Task: estimate the BKS (force field) result for SiO2 (space group P6222) (+3% biaxial strain in the (11-20) plane).
Answer: V/N 14.2 Å³/atom
When unstrained SiO2 (P6222) is measured, the volume is 13.23 Å³/atom (diffraction).

Task: estimate the PBE+D3(BJ) result for Zn₂NI (space group P3m1).
Answer: V/N 19.5 Å³/atom

Q: What does MACE-MPA-0 (machine-learned potential) give for AuCu3-type LaBi₃?
A: The V/N is 31.5 Å³/atom.

Q: What does PET-OMat-S (machine-learned potential) give for CdCoO₂ (space group R-3m) ((0001) in-plane biaxial strain of +2.4%)?
A: The V/N is 12.0 Å³/atom.

Q: What does PET-OMat-S (machine-learned potential) give for Mo₄InSe₈ (space group F-43m)?
A: The V/N is 21.8 Å³/atom.

Q: What does r2SCAN give for SiSn (space group I-4m2)?
A: The V/N is 21.6 Å³/atom.

Q: What does rev-vdW-DF2 give for KSn₂AsBr₂ (space group P-6m2)?
A: The V/N is 30.9 Å³/atom.

Q: What does PET-OMat-S (machine-learned potential) give for Al₆P₂As₃Sb (space group P3m1)?
A: The V/N is 18.7 Å³/atom.

Q: What does PBEsol give for GdAgOSe (space group I41md)?
A: The V/N is 19.0 Å³/atom.

Q: What does LDA give for ZnPb₃ (space group P6₃/mmc)?
A: The V/N is 26.1 Å³/atom.

Task: estimate the PBE result for ZrTiSi₄ (space group F222).
Answer: V/N 15.5 Å³/atom

Task: estimate the PBE result for ErLa₁₅Ni₁₃ (space group Amm2).
Answer: V/N 23.0 Å³/atom

Task: estimate the PBEsol result for cubic barium tin oxide.
Answer: V/N 14.1 Å³/atom
In experiments on it, the volume is 13.87 Å³/atom (diffraction).

Task: estimate the r2SCAN+SOC result for TaTi₃C₄ (space group P-43m).
Answer: V/N 13.3 Å³/atom

Q: What does PET-MAD-S 1.6 (machine-learned potential) give for In₂GaP₃ (space group I-4m2)?
A: The V/N is 23.8 Å³/atom.

Q: What does LDA give for orthorhombic platinum silicide?
A: The V/N is 14.7 Å³/atom.
As measured, it has a volume of 14.95 Å³/atom (diffraction).

Q: What does PBEsol give for γ′-trinickel aluminide (pressurized to 12 GPa)?
A: The V/N is 10.3 Å³/atom.

Q: What does PBEsol give for Pb₃SnSe₂Te₂ (space group Pmmm)?
A: The V/N is 30.5 Å³/atom.

Task: estimate the PBE result for InAl₂GaS₆ (space group Cm).
Answer: V/N 22.5 Å³/atom

Q: What does r2SCAN give for rock salt titanium mononitride (space group Fm-3m)?
A: The V/N is 9.5 Å³/atom.
Measurements on TiN (Fm-3m) find a volume of 9.51 Å³/atom (diffraction).

Q: What does MACE-MPA-0 (machine-learned potential) give for rhombohedral beta-CuCNS?
A: The V/N is 17.9 Å³/atom.
In experiments on CuCNS (Pbca), the volume is 16.53 Å³/atom (diffraction).

Q: What does LDA give for Sn₃SSe₂ (space group P-3m1)?
A: The V/N is 24.8 Å³/atom.

Q: What does PBE give for AgCuO4 (space group Imma) (+2% uniaxial strain along [010])?
A: The V/N is 13.6 Å³/atom.

Q: What does PBEsol give for MgAg₂SiS₄ (space group P1)?
A: The V/N is 21.1 Å³/atom.